{"formula": "Ba3Zr2SnO9", "sg": "No. 164", "xc": "rigid-ion Morse (force field)", "volume per atom [Å3/atom]": 14.5}
{"formula": "Gd4Sc5Ag5Ge8", "sg": "Immm", "xc": "PBE+U", "volume per atom [Å3/atom]": 21.0}
{"formula": "Ge2SiC", "sg": "P3m1", "xc": "rev-vdW-DF2", "volume per atom [Å3/atom]": 16.5}
{"formula": "SiO2", "sg": "No. 46", "case": "-1% biaxial strain in the (001) plane", "xc": "CHGNet 0.3.0 (machine-learned potential)", "volume per atom [Å3/atom]": 18.0, "measured": "unstrained SiO2 (P3221): volume 12.56 Å³/atom (diffraction)"}
{"formula": "fluorite TiO2", "xc": "LDA", "volume per atom [Å3/atom]": 8.8, "measured": "TiO2 (P42/mnm): volume 10.39 Å³/atom (diffraction)"}
{"formula": "ZrSi5N8", "sg": "No. 82", "xc": "GFN1-xTB (tight binding)", "volume per atom [Å3/atom]": 11.0}
{"formula": "SrCaSn2O6", "sg": "No. 123", "xc": "PBE", "volume per atom [Å3/atom]": 13.6}
{"formula": "AlBNAs", "sg": "No. 187", "case": "-0.5% biaxial strain in the (0001) plane", "xc": "PBE+D3", "volume per atom [Å3/atom]": 15.6}
{"formula": "Mn2Ni4InGa", "sg": "No. 166", "case": "-2.4% uniaxial strain along [1-100]", "xc": "PET-OMat-S (machine-learned potential)", "volume per atom [Å3/atom]": 12.9}
{"formula": "Nb3CN2", "sg": "C2/m", "case": "-1.5% biaxial strain in the (001) plane", "xc": "PBE", "volume per atom [Å3/atom]": 10.9}
{"formula": "Ni", "xc": "PBE", "volume per atom [Å3/atom]": 11.1, "measured": "volume 10.94 Å³/atom (293 K, diffraction)"}
{"formula": "HfMo5CN5", "sg": "No. 156", "case": "-2.25% biaxial strain in the (0001) plane", "xc": "r2SCAN+rVV10", "volume per atom [Å3/atom]": 10.0}
{"formula": "NaLaSn2O6", "sg": "No. 225", "case": "at 10 GPa", "xc": "PBE", "volume per atom [Å3/atom]": 12.8}
{"formula": "Mg3HgTe4", "sg": "No. 215", "case": "at 2 GPa", "xc": "SevenNet-0 (machine-learned potential)", "volume per atom [Å3/atom]": 33.4}
{"formula": "NaCrTeS4", "sg": "P2/m", "case": "-4.5% uniaxial strain along [010]", "xc": "PBE", "volume per atom [Å3/atom]": 23.3}
{"formula": "Zr5CN4", "sg": "C2/m", "case": "+2% biaxial strain in the (001) plane", "xc": "MACE-MPA-0 (machine-learned potential)", "volume per atom [Å3/atom]": 12.7}